First-principles data

crystal; space group; system; theory; result; expt.
Sn3Te2I2; R-3m, #166; -; r²SCAN+rVV10; "m_h* along the heaviest direction 0.70 m₀; separation ΔE between the top valence band and the next lower band at the hole band edge 1.09 eV; minimum interband spacing to the next-higher band over near-edge electron states 0.22 eV; smallest energy separation to the next band among states near the valence band maximum 0.75 eV; average in-plane m_h* 0.13 m₀"; -
Cs2Nb3ReO12; Cm; no spin; DFT-r2SCAN; "mass density 5.35 g/cc; cohesive energy E_c 6.04 eV/atom"; -
zirconium(IV) chloride; Pca21, #29; -; HSE06+D3; calculated electronic band gap 4.91 eV; -
Na2BeF4; P21/c; -; DFT-r2SCAN; E_form -3.25 eV/atom; -
HgZn3Ge2S8; C2; -; DFT-r2SCAN; calculated Kane energy at the minimum direct band gap 4.85 eV; -
KCuTiTe3; C2221; -; DFT-HSE06; calculated electronic band gap 1.36 eV; -
ZrGeSi; Cmcm, #63; -; DFT-r2SCAN; E_form -0.65 eV/atom; -
caesium hydride; I41md, #109; -; the Bethe-Salpeter equation (on r²SCAN's bands); "S_1 exciton binding energy (BSE) 1.163 eV; energy offset ΔE of the lowest optically bright exciton from the lowest singlet state 0.000 meV; total oscillator strength f_tot of the first bright exciton 2.51 per nm³; oscillator strength f of the lowest-energy bright exciton, maximized over light polarization 3.8 per nm³; exciton singlet–triplet splitting 309.1 meV"; -
NaLi2Sb; Imm2, #44; -; DFT-r2SCAN; E_form -0.66 eV/atom; -
cesium hexachlorobismuthate(III); Fm-3m, #225; -; r²SCAN+rVV10; "mass density 3.36 g/cc; signed distance to the hull of all other phases (positive above) 93 meV/atom; cohesive energy E_c 3.16 eV/atom"; Cs3BiCl6 (C2/c): density = 3.64 g/cm³ (298 K)
TaVC2; R-3m, #166; -; DFT-r2SCAN; "imaginary part of the interband dielectric function averaged over 800–2500 nm 46.9; average 700–1350 nm optical absorption per particle volume for a small spherical nanoparticle in water 5.4 μm² per μm³; average 400–700 nm optical absorption per particle volume for a small spherical nanoparticle in water 14.9 μm² per μm³"; -
LiZnIn; P-6m2, #187; -; DFT-r2SCAN; cell volume per atom 19.0 Å^3/atom; -
ScNbOs2; Fm-3m, #225; -; DFT-r2SCAN; "signed distance to the hull of all other phases (positive above) -75 meV/atom; N(E_F) 0.12 per eV per atom"; -
Ti2Se2S; Immm; -; DFT-PBEsol; calculated electronic band gap 0.00 eV; -
Th2Ag2TlPb; P3m1, #156; -; PBEsol with the coupling to phonons; Sommerfeld constant γ 11.30 mJ/(mol K²); -
wurtzite-derived Zn3WN4; -; -; DFT-r2SCAN; calculated electronic band gap 2.99 eV; band gap = 4.0 eV (powder, diffuse reflectance)
NaScS2; P63/mmc, #194; -; DFT-r2SCAN; cell volume per atom 20.3 Å^3/atom; -
Ba6N3HBr2; P-3m1; -; DFT-HSE06; calculated lowest direct bandgap 1.97 eV; -
Rb2ThF6; P-62m, #189; -; r²SCAN+rVV10; "mass density 5.63 g/cc; cohesive energy E_c 5.41 eV/atom"; -
Na2AuBi; Cmcm, #63; temperature: 600, carriers: electrons, doping: 19; phonons at Γ and the response to a field (r²SCAN+rVV10); "DC dielectric constant specified in the AMSET settings 25.2; ħω_po 15 meV"; -
W2O3N2; Pmmn, #59; -; DFT-r2SCAN; cell volume per atom 13.4 Å^3/atom; -
Sr3Cu2Sc2O5S2; I4/mmm, #139; -; DFT-r2SCAN; static dielectric constant κ 45.8; -
YPdSn; Pnma, #62; -; a learned potential, quasi-harmonic to first order, on a structure that the potential relaxed and DFT didn't; "average linear thermal expansion coefficient at 300 K (machine-learning potential) 11.1 ppm/°C; mean linear thermal expansion coefficient from 300 to 1000 K predicted by a machine-learning potential 11.4 ppm/°C; average Grüneisen parameter at 300 K from a machine-learning potential 1.85; α_V K_T (300 K, ML potential) 3.45 MPa/K; MLIP-predicted coefficient of thermal expansion α_a at 300 K 13.0 ppm/°C; α_b (300 K, MLIP) 9.8 ppm/°C"; -
RbAlSn; P4/nmm, #129; -; DFT-r2SCAN; cell volume per atom 32.3 Å^3/atom; -